First-principles data

beta-nickel monoaluminide
functional: DFT (PBE)
density of electronic states g(E) within roughly 0.2 eV on either side of the Fermi level: 0.431 states/eV per atom
Voigt–Reuss–Hill shear modulus: 69.63 GPa
Young's modulus E in the Hill approximation: 182.1 GPa
elastic stiffness coefficient c11: 199.6 GPa
elastic stiffness coefficient c12: 137.0 GPa
elastic stiffness coefficient c44: 117.9 GPa
measured: shear modulus = 71.5 GPa (polycrystal, 295 K), Young's modulus = 188 GPa, C11 = 212 GPa, C12 = 137 GPa, C44 = 116.8 GPa (single crystal)

K2La2SiC3O12 (Pm, no. 6), +0.75% (001) biaxial strain
functional: DFT (PBEsol)
strain energy per atom: 0.138 meV per atom
average in-plane stress (tensile positive): 0.348 GPa

ordered Ga0.5Al0.5P (P-4m2, no. 115)
functional: GFN1-xTB (tight binding)
cell volume per atom: 21.9 Å^3/atom

PbZnTe2 (P63mc, no. 186)
functional: DFT (PBE)
E_form: -0.31 eV atom⁻¹

Lu2Ni3Si5 (Ibam), +1% uniaxial strain along [010]
functional: DFT (r2SCAN)
density of electronic states g(E) within roughly 0.4 eV on either side of the Fermi level: 0.257 states/eV per atom

Ta2MoHg (Fm-3m, no. 225)
functional: DFT (PBEsol)
crystallographic density D_x: 15.62 g/cm3
average nearest-neighbor distance: 2.833 Å
cell parameter a: 6.543 Å
mean distance between the mercury site and the 8 closest atoms: 2.833 Å

In2GaAs3 (I-4m2, no. 119)
functional: PET-MAD-S 1.6 (machine-learned potential)
elastic stiffness coefficient c44: 40.35 GPa
Voigt-Reuss-Hill Poisson ratio ν_VRH: 0.278
Vickers hardness (empirical model): 4.516 GPa
polycrystalline longitudinal elastic wave velocity v_l: 4.213 km s⁻¹
polycrystalline transverse sound velocity: 2.338 km s⁻¹
Debye temperature from elastic constants: 260.0 K

InGa3N4 (P3m1)
functional: GW (G0W0@PBE)
calculated direct gap E_g,dir: 1.466 eV
measured: InGa3N4 (alloy, P63mc): band gap = 2.55 eV (film, 105 nm, 295 K, optical transmission)

CdPbSe2 (P3m1)
functional: hybrid DFT (HSE06)
calculated E_gap: 1.48 eV

BaCoCu9Si4 (C2/m)
functional: DFT (PBE)
cell parameter a: 23.01 Å
b: 3.895 Å
length of lattice vector c: 9.780 Å
conventional unit cell angle β: 92.40 deg

ordered Ge2.5Si0.5N4 (R-3m, no. 166)
functional: PET-OMat-S+D3(BJ) (machine-learned potential)
elastic stiffness coefficient c44: 161.1 GPa

ZnPtF6 (R-3, no. 148), uniaxial ε_[11-20] = +1%, ε_⊥ = 0
functional: DFT (PBEsol)
remark: doubtful
average electron effective mass: 2.60 m0

PbSi2C3 (Imm2, no. 44), +1.6% uniaxial deformation along [010]
functional: DFT (PBE)
cell volume per atom: 12.9 Å^3/atom

Mo2RhPt (P3m1, no. 156)
functional: MACE-MPA-0 (machine-learned potential)
E_form: 0.02 eV atom⁻¹

ordered W0.75Mo0.25O3 (P4, no. 75), -1% uniaxial deformation along [001]
functional: DFT (PBEsol)
cell parameter a: 5.249 Å
length of lattice vector c: 7.803 Å
crystallographic density D_x: 6.483 g/cm3
average nearest-neighbor distance: 1.829 Å
minimum first-shell coordination distance d_min of O: 1.737 Å
maximum distance from O to its first-shell neighbors: 1.905 Å

HfTaNb2Si4 (Pmmm, no. 47)
functional: RPBE
density of electronic states g(E) within roughly 0.2 eV on either side of the Fermi level: 0.445 states/eV per atom

ordered Sn0.25Ge0.125Si0.625 (Cmm2, no. 35)
functional: GFN1-xTB (tight binding)
Voigt–Reuss–Hill shear modulus: 31.68 GPa
Young's modulus E in the Hill approximation: 82.69 GPa

Ni12PbSn3 (P4/mmm)
functional: DFT (PBE)
maximum site-projected spin moment: 0.000 μ_B

Cs3Bi (tricesium bismuthide) (Fm-3m, no. 225), with the lattice vectors of Cs3Sb
functional: mBJ
harmonic average of the effective mass of holes over crystal directions: 0.870 m0

Li2Fe2PAs (P4mm, no. 99), +2% (110) biaxial strain
functional: DFT (PBEsol)
cell volume per atom: 14.1 Å^3/atom

LaAlO3 (lanthanum aluminium oxide) (Imma, no. 74), -2% (001) biaxial strain
functional: DFT (LDA)
harmonic average of the effective mass of holes over crystal directions: 0.965 m0

α-CsPbI3 (Pm-3m)
functional: DFT (PBEsol)
cell volume per atom: 49.1 Å^3/atom
measured: CsPbI3 (Pnma): volume = 44.51 Å³/atom (295 K, diffraction)

Hg2ZnTe3 (I-4m2, no. 119)
functional: PET-MAD-S 1.6 (machine-learned potential)
cell volume per atom: 33.0 Å^3/atom

Li3Cd (Fm-3m, no. 225), -0.75% uniaxial deformation along [111]
functional: DFT (PBEsol)
cell parameter a: 6.556 Å
crystallographic density D_x: 3.140 g/cm3
average nearest-neighbor distance: 2.820 Å
minimum first-shell coordination distance d_min of Li: 2.819 Å
maximum distance from Li to its first-shell neighbors: 2.846 Å
mean transverse normal strain: 0.171 %

SrPbHf2O6 (Pmm2), +1.5% biaxial strain in the (001) plane
functional: DFT (PBE)
cell parameter a: 4.203 Å
b: 8.424 Å
length of lattice vector c: 4.144 Å
crystallographic density D_x: 8.463 g/cm3
average nearest-neighbor distance: 2.185 Å
minimum first-shell coordination distance d_min of Sr: 2.782 Å

ZrSiO4 (zirconium(IV) silicate) (Cmmm, no. 65)
functional: PW91
E_form: -2.92 eV atom⁻¹
measured: ZrSiO4 (phase not stated): formation enthalpy = -484 kcal/mol (298 K)

RbO3Cl (R3m, no. 160)
functional: DFT (PBEsol)
elastic stiffness coefficient c33: 11.63 GPa
elastic stiffness coefficient c44: 10.71 GPa
Voigt-Reuss-Hill Poisson ratio ν_VRH: 0.251
polycrystalline longitudinal elastic wave velocity v_l: 2.852 km s⁻¹
polycrystalline transverse sound velocity: 1.645 km s⁻¹
Debye temperature from elastic constants: 209.2 K

ordered In0.5Al0.5N (Cm, no. 8), -3% uniaxial deformation along [100]
functional: HSE06+D3(BJ)
calculated direct gap E_g,dir: 2.431 eV
measured: In0.5Al0.5N (alloy, wurtzite, P63mc): optical gap = 2.56 eV (film, sputtered on sapphire, degenerate n-type 10^20-10^21 cm-3, Burstein-Moss shifted)

W2V2S7Te (P3m1, no. 156)
functional: PBE+D3(BJ)
density of electronic states g(E) within roughly 0.4 eV on either side of the Fermi level: 0.375 states/eV per atom
spin polarisation of the electronic states near the Fermi level: -25.85 %
maximum site-projected spin moment: 0.752 μ_B

Si2O3H2 (R-3), +1.2% uniaxial strain along [0001]
functional: r2SCAN+D3(BJ)
average electron effective mass: 1.34 m0

Co7NiSi8 (R3), +1.5% biaxial strain in the (0001) plane
functional: DFT (PBEsol)
density of electronic states g(E) within roughly 0.4 eV on either side of the Fermi level: 0.316 states/eV per atom
strain energy per atom: 6.376 meV per atom
average in-plane stress (tensile positive): 6.351 GPa

VSnSSe3 (Pm, no. 6), with the lattice vectors of VPtSSe3
functional: DFT (PBE)
total magnetic moment per atom: 0.18 μ_B/atom